[r2SCAN] BaIr (space group R-3m), pressure: 8 GPa (remark: doubtful): total magnetic moment per atom = 0.00 μB per atom
[HSE06] MnRuNiAl (space group F-43m), +1.5% uniaxial strain along [001]: total magnetic moment per atom = 1.13 μB per atom
[HSE06] Fe5In (space group P-3m1): total magnetic moment per atom = 2.37 μB per atom
[LDA+SOC] TaVIr2O8 (space group Immm): total magnetic moment per atom = 0.00 μB per atom
[PBEsol+U+SOC] VO2 (space group Fm-3m): total magnetic moment per atom = 0.33 μB per atom
[AM05+SOC] D019 Ni3In: total magnetic moment per atom = 0.13 μB per atom
[PBEsol] MnSe (space group Cmc21): total magnetic moment per atom = 0.00 μB per atom
[MS2] Sc2Co2MnFeGe4 (space group C222) (remark: not the ground state): total magnetic moment per atom = 0.76 μB per atom
[rev-vdW-DF2] Cr2Ni5Pt (space group I4/mmm) (remark: doubtful): total magnetic moment per atom = 0.55 μB per atom
[r2SCAN] TiCu (space group Pmma) (remark: doubtful: it relaxed to a cell whose proportions differ from the given one's by over 8%): total magnetic moment per atom = 0.42 μB per atom
[HSEsol] Mo2TiS3Se3 (space group R3), on the lattice of Zr2TiS3Se3: total magnetic moment per atom = 0.44 μB per atom
[r2SCAN] MgTi2Cu3 (space group P4/mmm): total magnetic moment per atom = 0.28 μB per atom
[r2SCAN] FePtF6 (space group R-3): total magnetic moment per atom = 0.50 μB per atom
[rVV10] 1T-VSe2, under biaxial strain of +1.6% in the (0001) plane, other dimensions fixed: total magnetic moment per atom = 0.31 μB per atom
[LDA] L10 NiFe (space group P4/mmm), +1.2% shear strain between [001] and [100]: total magnetic moment per atom = 1.47 μB per atom; vs observed: unstrained NiFe (alloy, Fm-3m): saturation moment per atom 1.64 μB (magnetic induction)
[HSE06] Fe4Al3Ge (space group P4/mmm) (remark: doubtful: it relaxed to a cell whose proportions differ from the given one's by over 8%): total magnetic moment per atom = 0.65 μB per atom